{"compound": "NNbTa", "space_group": "P4/nmm", "method": "r²SCAN", "formation energy [eV/atom]": -0.8}
{"compound": "BHf3Se3", "space_group": "P2_1/m", "method": "r²SCAN", "formation energy [eV/atom]": -1.3}
{"compound": "ClKO2", "space_group": "Cmcm", "method": "r²SCAN", "formation energy [eV/atom]": -0.8}
{"compound": "CuGdSi", "space_group": "P6_3/mmc", "method": "r²SCAN", "formation energy [eV/atom]": -0.7}
{"compound": "Cu4Si4Y3", "space_group": "Immm", "method": "r²SCAN", "formation energy [eV/atom]": -0.7}
{"compound": "Pd2In2Ga", "space_group": "P-3m1", "method": "r²SCAN", "formation energy [eV/atom]": -0.5}
{"compound": "Cu2O4Sr", "space_group": "I4_1/a", "method": "GGA-PBEsol", "formation energy [eV/atom]": -1.3}
{"compound": "AuNiSn2", "space_group": "P-3m1", "method": "r²SCAN", "formation energy [eV/atom]": -0.2}
{"compound": "In20La12O47Te", "space_group": "P1", "method": "HSE", "formation energy [eV/atom]": -2.3}
{"compound": "C32LiSi31V64", "space_group": "P-6m2", "method": "r²SCAN", "formation energy [eV/atom]": -0.6}
{"compound": "Ba2Ni2Rh", "space_group": "P-3m1", "method": "r²SCAN", "formation energy [eV/atom]": -0.1}
{"compound": "stannite-type Cu2FeSe4Sn", "experiment": "formation enthalpy -254 kJ/mol (298.15 K, calorimetry of direct synthesis from the elements)", "method": "r²SCAN", "formation energy [eV/atom]": -0.4}
{"compound": "Y3Se4", "space_group": "I4/mmm", "method": "r²SCAN", "formation energy [eV/atom]": -2.1}
{"compound": "La5Bi2Sb2", "space_group": "Cmce", "method": "r²SCAN+rVV10", "formation energy [eV/atom]": -1.2}
{"compound": "BrIrLu", "space_group": "P-3m1", "method": "r²SCAN+rVV10", "formation energy [eV/atom]": -1.3}
{"compound": "AgSbTe", "space_group": "C2/m", "method": "rev-vdW-DF2", "formation energy [eV/atom]": 0.1}
{"compound": "Pt15Sc16VO56", "space_group": "R-3m", "method": "r²SCAN", "formation energy [eV/atom]": -2.2}
{"compound": "BaGeNi", "space_group": "Pnma", "method": "DFT-LDA", "formation energy [eV/atom]": -0.5}
{"compound": "AlGe3Ru4", "space_group": "P4/mmm", "method": "r²SCAN", "formation energy [eV/atom]": -0.4}
{"compound": "AlNa4O12PSi2Sn", "space_group": "Cc", "system": "without spin polarization", "method": "r²SCAN", "formation energy [eV/atom]": -2.6}
{"compound": "zinc-blende BP", "experiment": "formation enthalpy -115 kJ/mol (give or take 0.024, from β-rhombohedral boron and white phosphorus, at 298 K, by fluorine combustion calorimetry)", "method": "r²SCAN", "formation energy [eV/atom]": -0.5}
{"compound": "AlFO3Sr2", "space_group": "P4/nmm", "method": "r²SCAN", "formation energy [eV/atom]": -3.4}
{"compound": "O6PbTi2", "space_group": "Pbcn", "method": "HSE", "formation energy [eV/atom]": -2.4}
{"compound": "O5Ta2", "space_group": "Pmmn", "experiment": "O5Ta2 (phase not stated): formation enthalpy -2020 kJ/mol", "method": "HSE", "formation energy [eV/atom]": -2.9}
{"compound": "BiIn2", "space_group": "P6_3/mmc", "method": "r²SCAN", "formation energy [eV/atom]": 0.0}
{"compound": "GaMn7Na32O32", "space_group": "P1", "method": "r²SCAN+U", "formation energy [eV/atom]": -1.7}
{"compound": "CaGe4Mn4Th", "space_group": "Cmmm", "method": "r²SCAN", "formation energy [eV/atom]": -0.5}
{"compound": "CaNiO3", "space_group": "P6_322", "method": "r²SCAN+U", "formation energy [eV/atom]": -1.8}
{"compound": "K2Te3Th", "space_group": "C2/m", "method": "r²SCAN", "formation energy [eV/atom]": -1.5}
{"compound": "filled skutterudite CeOs4Sb12", "system": "without spin polarization", "method": "r²SCAN", "formation energy [eV/atom]": -0.2}
{"compound": "Cd3GaSbTe3", "space_group": "R3m", "method": "r²SCAN+rVV10", "formation energy [eV/atom]": -0.4}
{"compound": "RhSn2", "space_group": "Cmce", "method": "r²SCAN+rVV10", "formation energy [eV/atom]": -0.4}